[DD-RSH-CAM] chalcopyrite MgSiP2 (I-42d), Rh substituting for Si, 1 in 10: theoretical maximum gap around the Fermi energy = 0.577 eV, theoretical E_LUMO − E_HOMO = 0.000 eV, net spin magnetisation per cell = 1 μB, largest on-site spin moment = 0.447 μB; vs expt.: undoped MgSiP2 (chalcopyrite, I-42d): band gap 2.34 eV (UV-vis-NIR transmittance)
[HISS+SOC] In5GaSb6 (C2), (100) surface, 13.7 Å film: ionization potential = 4.89 eV